monoclinic MnIn$_2$CrO$_7$ (manganese indium chromium oxide) in C2/m, no. 12 by r²SCAN+U => magnetization M 0.45 μ_B/atom
monoclinic LaYAl$_2$O$_6$ (lanthanum yttrium aluminum oxide) in P2$_1$/m, no. 11 by PBE => heat of formation -3.26 eV atom⁻¹
trigonal Th$_3$Si$_4$I$_2$ in P$\bar{3}$m1, no. 164 by r²SCAN+rVV10 => calculated band-gap energy 0.00 eV
Zr2CS in R-3m by r²SCAN => volume 15.7 Å³/atom; vs measured: Zr2CS (P63/mmc): volume 15.12 Å³/atom (diffraction)
monoclinic NaSbS$_2$ in P2$_1$/c, no. 14 by PBE => density ρ 3.35 g/cm^3, energy relative to competing phases 18 meV atom⁻¹, atomisation energy per atom 3.15 eV atom⁻¹; vs measured: NaSbS2 (β, NaCl type, high-temperature modification, Fm-3m): density 3.6 g/cm³ (X-ray density)
orthorhombic RbAuO (rubidium gold oxide) in Pnma, no. 62 by r²SCAN+rVV10 => shear modulus G 5 GPa, tensile modulus 14 GPa
Mg₂CrRuO₆ in R3, #146 by r²SCAN => heat of formation -2.20 eV atom⁻¹
tetragonal Na$_4$Mn$_2$P$_2$O in I4mm, no. 107 by r²SCAN => calculated lowest direct bandgap 0.63 eV
tetragonal Mn$_2$ZnGe (manganese zinc germanide) in P4/mmm, no. 123 by r²SCAN => density ρ 7.32 g/cm^3, energy relative to competing phases 34 meV atom⁻¹, atomisation energy per atom 3.08 eV atom⁻¹, N(E$_F$) 0.33 per eV per atom
rhombohedral MnTcSb$_2$O$_6$ in R3, no. 146 by r²SCAN (remark: the magnetic order is undecided) => max. atomic moment 4.03 μB, μ$_{0M}$ 0.14 T, magnetic energy difference ΔE = E$_{other}$ − E$_{FM}$ (lowest-energy other order) -130 meV per magnetic atom
orthorhombic Rb$_2$CaO$_2$ (rubidium calcium oxide) in Ibam, no. 72 by r²SCAN+rVV10 => density ρ 3.72 g/cm^3, energy relative to competing phases 75 meV atom⁻¹, atomisation energy per atom 3.83 eV atom⁻¹
Tl4CuHgO4 in C2/c by r²SCAN+rVV10 => density ρ 8.75 g/cm^3, energy relative to competing phases 90 meV atom⁻¹, atomisation energy per atom 3.17 eV atom⁻¹